1. tetragonal Al₆MoTi in P4/mmm: r2SCAN volume 15.1 Å³ per atom
2. monoclinic PdTb₂O₄ in P2₁/c: r2SCAN volume 13.3 Å³ per atom
3. monoclinic CdSbS₂Br in C2/m: HSE06+D3 volume 23.5 Å³ per atom [experimental value: volume = 24.56 Å³/atom (293 K, diffraction)]
4. TlTeI3 in P21/c: r2SCAN+rVV10 volume 40.3 Å³ per atom
5. orthorhombic Ag₂S (silver(I) sulfide) in Cmcm: HSEsol volume 20.4 Å³ per atom [experimental value: Ag2S (P21/c): volume = 18.90 Å³/atom (diffraction)]
6. CrNaGe₂O₆ pyroxene: r2SCAN+U volume 11.4 Å³ per atom [experimental value: volume = 11.41 Å³/atom (295 K, diffraction)]
7. tetragonal BeHgS₂ in I4̄2d: r2SCAN+rVV10 volume 19.0 Å³ per atom
8. orthorhombic PbBF₄Cl in Pmn2₁: r2SCAN+rVV10 volume 14.4 Å³ per atom
9. monoclinic Hg₃TeS₂ in Cc: r2SCAN+rVV10 volume 28.4 Å³ per atom
10. TiRuSi in Ima2: r2SCAN volume 14.1 Å³ per atom [experimental value: volume = 14.16 Å³/atom (diffraction)]
11. orthorhombic ytterbium manganite: r2SCAN+U volume 10.9 Å³ per atom [experimental value: volume = 11.02 Å³/atom (diffraction)]
12. hexagonal BaAl2O4 in P63: r2SCAN volume 14.9 Å³ per atom [experimental value: volume = 14.95 Å³/atom (diffraction)]
13. triclinic Ti₇Fe₉O₂₄ in P1: r2SCAN+U volume 10.5 Å³ per atom
14. CaMg3Au2 in Pmc21: r2SCAN volume 21.5 Å³ per atom
15. MnFeGa in P4/mmm: r2SCAN volume 13.3 Å³ per atom
16. orthorhombic Pr₃O₄Br in Cmcm: r2SCAN volume 20.2 Å³ per atom